First-principles data

crystal; space group; system; method; remark; calculated min. direct gap [eV]; measured
BiSbSe3; No. 12; -; HSEsol; doubtful: the step to a band edge, which was taken from another method's bands, may not hold here; 0.475; -
Cd6SSe2Te3; Cm; -0.75% biaxial strain in the (001) plane; revPBE+D3; -; 0.383; -
tetragonal TiBaO3; No. 99; external pressure of 4 GPa; GW (G0W0 from PBE); -; 3.489; TiBaO3 (tetragonal, P4mm) at ambient pressure: smallest direct gap 3.05 eV (single crystal, 298 K, from k^2 extrapolation, optical absorption edge)
ordered AlP0.5As0.5; No. 160; +1.5% strain applied along the [11-20] axis; HSE06@PBE; -; 2.744; -
AlIn5P4As2; No. 8; -; HSE06@PBE; -; 1.353; -
Au4NF; P-43m; at 5 GPa; r²SCAN; doubtful: the gap is so narrow that the bands may be crossed or inverted; 0.030; -
ZrMgO3; No. 8; (001) biaxial strain, ε = -2.4%; r²SCAN; -; 3.429; -
ordered ZnS0.5Se0.5; No. 31; -; HSE06@PBE; -; 2.438; -
ScN; P63/mmc; +1.5% biaxial strain in the (0001) plane; GW (G0W0 from PBE); -; 2.167; unstrained ScN (rock-salt, Fm-3m): smallest direct gap 2.1 eV
cubic TiSrO3; No. 221; -; GW (G0W0 from PBE); -; 3.717; smallest direct gap 3.75 eV (perovskite, ellipsometry)
In3Sc4N7; No. 166; R-3m atomic arrangement with 43% mixed pairs; GGA-PBE; -; 1.914; -
Bi2Sb4Se6Te3; -; atomically thin sheet, +1.2% in-plane biaxial strain; HSE06@PBE; -; 1.419; -
Cd3SSeTe; No. 44; (001) biaxial strain, ε = +1%; HSE06@PBE; -; 1.175; -
Ag2H2PCl; No. 6; -; PBE+D3(BJ); -; 1.037; -
GaAlBN3; Cm; at 16 GPa; DFT-LDA; -; 2.421; -
Hg3S2Te; No. 5; (100) biaxial strain, ε = +2.4%; GW (G0W0 from PBE); -; 1.221; -
zinc-blende AlN; -; (111) biaxial strain, ε = -1%; GW (G0W0 from PBE); -; 5.680; AlN (F-43m): smallest direct gap 5.93 eV (film, spectroscopic ellipsometry)
SnGe4SeTe4; No. 8; -; r2SCAN0; doubtful: the step to a band edge, which was taken from another method's bands, may not hold here; 1.012; -
Ag2H2OSe; Pm; +3% shear strain between [010] and [100]; HSE06+D3(BJ); doubtful: the step to a band edge, which was taken from another method's bands, may not hold here; 0.634; -
CdZnW2O8; P2; +4.5% shear strain between [001] and [010]; GGA-PBEsol; -; 2.956; -
LiCsH4SO5; No. 8; (001) biaxial strain, ε = -3%; HSE06@PBE; -; 6.388; -
Ge2SbAlS5; No. 156; external pressure of 1 GPa; DFT-LDA; -; 0.561; -
zinc-blende GaN; F-43m; +2.4% biaxial strain in the (110) plane; HSE06@PBE; -; 2.574; unstrained GaN (zincblende, F-43m): band gap 3.3 eV (0 K, direct)
ordered Cd0.5Zn0.5Te; No. 160; applied [1-100]–[11-20] shear of +2.25%; HSE06@PBE; -; 1.474; -
TiSiC2; No. 156; external pressure of 12 GPa; DFT-LDA; -; 1.267; -
ScLuSi2O7; No. 5; -; mBJ; -; 6.071; -
Li3Te4TaO12; No. 1; (001) biaxial strain, ε = -0.75%; HSE06@PBE; -; 4.370; -
GaLuO3; No. 194; -; DFT-LDA; -; 2.676; -
ordered GeS0.5Te0.5; No. 8; -; GW (G0W0 from PBE); -; 0.578; -
ordered Hf0.25Zr0.75O2; No. 115; (001) biaxial strain, ε = +1.5%; r²SCAN; -; 4.471; -
P-AuBr; -; +1.6% biaxial strain parallel to (001), zero out-of-plane strain; PBE+D3(BJ); -; 1.593; -
Cs2KInI6; Fm-3m; -; DFT-LDA; -; 1.102; -